KTaS5 (space group P21/c) / r2SCAN / first-order pressure coefficient of the electronic gap: -58.3 meV/GPa / computed ∂Eg/∂(ln V): 1.02 eV / computed direct-gap volume deformation potential aV: 0.55 eV / bulk modulus −V(∂P/∂V): 17.5 GPa
hexagonal LuAlO3 (space group #194) / r2SCAN / first-order pressure coefficient of the electronic gap: 28.9 meV/GPa / computed ∂Eg/∂(ln V): -5.76 eV / computed direct-gap volume deformation potential aV: -5.72 eV / bulk modulus −V(∂P/∂V): 199 GPa
Ag2CrO4 (space group Fd-3m) / r2SCAN / first-order pressure coefficient of the electronic gap: -34.1 meV/GPa / computed ∂Eg/∂(ln V): 3.24 eV / computed direct-gap volume deformation potential aV: 3.24 eV / bulk modulus −V(∂P/∂V): 95.0 GPa; vs experiment: Ag2CrO4 (Pnma): bulk modulus = 52 GPa (powder, 295 K, X-ray diffraction in a diamond-anvil cell to 3.5 GPa)
α-NbO2 (space group #88) / r2SCAN / first-order pressure coefficient of the electronic gap: 0.2 meV/GPa / computed ∂Eg/∂(ln V): -0.06 eV / computed direct-gap volume deformation potential aV: 0.61 eV / bulk modulus −V(∂P/∂V): 237 GPa; vs experiment: bulk modulus = 234.55 GPa (tetragonal, 298 K, isothermal, Hill average from single-crystal constants, ultrasonic pulse)
orthorhombic Cs2Cu2ZrTe4 (space group #21) / r²SCAN+rVV10 / first-order pressure coefficient of the electronic gap: -69.5 meV/GPa / computed ∂Eg/∂(ln V): 1.85 eV / computed direct-gap volume deformation potential aV: 1.48 eV / bulk modulus −V(∂P/∂V): 26.7 GPa
monoclinic C6H5O3PSn (space group #9) / r²SCAN+rVV10 / first-order pressure coefficient of the electronic gap: -118 meV/GPa / computed ∂Eg/∂(ln V): 1.21 eV / computed direct-gap volume deformation potential aV: 1.04 eV / bulk modulus −V(∂P/∂V): 10.3 GPa
monoclinic BaCu2F6 (space group #11) / r2SCAN / first-order pressure coefficient of the electronic gap: -4.2 meV/GPa / computed ∂Eg/∂(ln V): 0.21 eV / computed direct-gap volume deformation potential aV: 0.21 eV / d ln μ/d ln V of the magnetic moment μ: -0.01 / bulk modulus −V(∂P/∂V): 49.5 GPa
orthorhombic YAuTe2 (space group #46) / r²SCAN+rVV10 / first-order pressure coefficient of the electronic gap: -102 meV/GPa / computed ∂Eg/∂(ln V): 4.91 eV / computed direct-gap volume deformation potential aV: 2.46 eV / bulk modulus −V(∂P/∂V): 48.0 GPa
monoclinic LiAuI4 (space group #14) / r²SCAN+rVV10 / first-order pressure coefficient of the electronic gap: -97.5 meV/GPa / computed ∂Eg/∂(ln V): 1.66 eV / computed direct-gap volume deformation potential aV: 1.20 eV / bulk modulus −V(∂P/∂V): 17.0 GPa
gamma-Li2BeSiO4 / r2SCAN / first-order pressure coefficient of the electronic gap: 61.2 meV/GPa / computed ∂Eg/∂(ln V): -7.01 eV / computed direct-gap volume deformation potential aV: -7.01 eV / bulk modulus −V(∂P/∂V): 115 GPa
tetragonal Cs2(N3)I (space group #127) / r²SCAN+rVV10 / first-order pressure coefficient of the electronic gap: -75.7 meV/GPa / computed ∂Eg/∂(ln V): 1.32 eV / computed direct-gap volume deformation potential aV: 1.31 eV / bulk modulus −V(∂P/∂V): 17.4 GPa
orthorhombic SnP2N4 (space group #35) / r2SCAN / first-order pressure coefficient of the electronic gap: -19.2 meV/GPa / computed ∂Eg/∂(ln V): 1.52 eV / bulk modulus −V(∂P/∂V): 79.5 GPa
cubic Na4Al3Si3O12Br (space group #218) / r2SCAN / first-order pressure coefficient of the electronic gap: 85.9 meV/GPa / computed ∂Eg/∂(ln V): -5.12 eV / computed direct-gap volume deformation potential aV: -5.12 eV / bulk modulus −V(∂P/∂V): 59.6 GPa
monoclinic Ta2RhIrSn2 (space group #6) / r2SCAN / first-order pressure coefficient of the electronic gap: 1.8 meV/GPa / computed ∂Eg/∂(ln V): -0.34 eV / computed direct-gap volume deformation potential aV: -0.34 eV / bulk modulus −V(∂P/∂V): 189 GPa
orthorhombic MgGaAlS4 (space group #74) / r2SCAN / first-order pressure coefficient of the electronic gap: 39.3 meV/GPa / computed ∂Eg/∂(ln V): -3.45 eV / computed direct-gap volume deformation potential aV: -3.41 eV / bulk modulus −V(∂P/∂V): 87.8 GPa
LiSb3O4Br2 (space group Amm2) / r2SCAN / first-order pressure coefficient of the electronic gap: -26.5 meV/GPa / computed ∂Eg/∂(ln V): 1.24 eV / computed direct-gap volume deformation potential aV: -1.43 eV / bulk modulus −V(∂P/∂V): 46.8 GPa